DFT results

Crystal  Symmetry  System  Functional  Remark  Highest phonon wavenumber at q = 0 (without LO–TO splitting) [cm⁻¹]  experimental value
InGaTe2  R3m  -  PBE+D3(BJ)  without LO-TO splitting  241  -
ordered Sn<sub>0.5</sub>Si<sub>0.5</sub>O<sub>2</sub>  Cmmm  -1% biaxial strain in the (001) plane  PBEsol  without LO-TO splitting  848  -
SnSi<sub>5</sub>C<sub>6</sub>  P3m1  -  PBEsol  without LO-TO splitting  934  -
L12 Au<sub>3</sub>Ni  -  at 2 GPa  PBE  without LO-TO splitting  167  -
Pb<sub>2</sub>CGe  P-4m2  -  PET-OMat-S (machine-learned potential)  without LO-TO splitting  413  -
W<sub>5</sub>Mo<sub>2</sub>  Fmmm  -  SevenNet-0 (machine-learned potential)  without LO-TO splitting  163  -
In<sub>2</sub>GaAs<sub>3</sub>  I-4m2  on the lattice of In2GaSb3  PBEsol  without LO-TO splitting  187  -
BaYbPCl  R3m  -  MACE-MPA-0+D3(BJ) (machine-learned potential)  without LO-TO splitting  234  -
ordered CdS<sub>0.5</sub>Se<sub>0.5</sub>  -  two-dimensional (2D) nanosheet  PBEsol  without LO-TO splitting  231  -
rubidium silver bismuth chloride  P4/mmm  -  PBE  without LO-TO splitting  235  -
Ta3NbSe10  Pm  -  MACE-MPA-0 (machine-learned potential)  without LO-TO splitting  216  -
A15 Nb<sub>3</sub>Si  -  at 8 GPa  PBEsol  without LO-TO splitting  296  -
SnGeSi<sub>4</sub>N<sub>8</sub>  R3m  -  PET-MAD-S 1.6 (machine-learned potential)  without LO-TO splitting  922  -
CdBr2  -  sheet, +1.5% biaxial strain in its plane  PBE  without LO-TO splitting  164  -
BaAg<sub>2</sub>Se<sub>2</sub>  I4/mmm  +2% biaxial strain in the (001) plane  r2SCAN  without LO-TO splitting  162  -
CsLaCl<sub>4</sub>  R-3m  -  PBEsol  without LO-TO splitting  242  -
GaAlSeS  P3m1  +1.2% biaxial strain in the (0001) plane  PBE+D3(BJ)  without LO-TO splitting  468  -
VZrTi<sub>2</sub>N<sub>4</sub>  C2/m  -  SevenNet-l3i5 (machine-learned potential)  without LO-TO splitting  636  -
potassium iodide  Fm-3m  -1% uniaxial strain along [110]  PBEsol  without LO-TO splitting  101  KI (Fm-3m): highest zone-centre phonon 101 cm⁻¹ (film, far-infrared transmission)
PbSrHfTiO<sub>6</sub>  F-43m  on the lattice of BaSrHfTiO6  PBE  without LO-TO splitting  786  -
zinc-blende GaAs  F-43m  +3% biaxial strain in the (001) plane, other dimensions held  bond-order (force field)  without LO-TO splitting  286  unstrained GaAs (F-43m): highest zone-centre phonon 268.2 cm⁻¹ (far-infrared ellipsometry)
rock-salt PbSe  Fm-3m  -  PW91  without LO-TO splitting  41  zone-centre TO phonon 44 cm⁻¹ (300 K)
CsCl-type LuAg  -  -  PBE  without LO-TO splitting  103  -
Ga4AlSb5  I-4  -  PET-MAD-S 1.6+D3(BJ) (machine-learned potential)  without LO-TO splitting  312  -
SrCaHfBiO<sub>6</sub>  F-43m  -  PET-OMat-S (machine-learned potential)  without LO-TO splitting  786  -
H<sub>4</sub>NF  P6<sub>3</sub>mc  -  PBE  without LO-TO splitting  3084  highest zone-centre phonon 2876 cm⁻¹ (powder, Raman spectroscopy)
ordered MgS<sub>0.8</sub>Se<sub>0.2</sub>  R3m  -  MACE-MPA-0 (machine-learned potential)  without LO-TO splitting  399  -
zinc silicon nitride  P3m1  +2.4% biaxial strain in the (0001) plane, other dimensions held  PET-OMat-S (machine-learned potential)  without LO-TO splitting  966  -
ordered GaTe<sub>0.5</sub>Se<sub>0.5</sub>  R3m  +0.75% uniaxial strain along [1-100]  PBE+D3(BJ)  without LO-TO splitting  286  -
BiSbTe<sub>3</sub>  -  two-dimensional (2D) nanosheet, -0.5% biaxial strain in its plane  MACE-MPA-0+D3(BJ) (machine-learned potential)  without LO-TO splitting  183  -
L10 AuCu  -  -1% biaxial strain in the (001) plane  EAM (force field)  doubtful: it relaxed to a cell whose proportions differ from the given one's by over 8%; without LO-TO splitting  195  -
MnFe  P4/mmm  -1.5% biaxial strain in the (100) plane  PBEsol  doubtful; without LO-TO splitting  188  -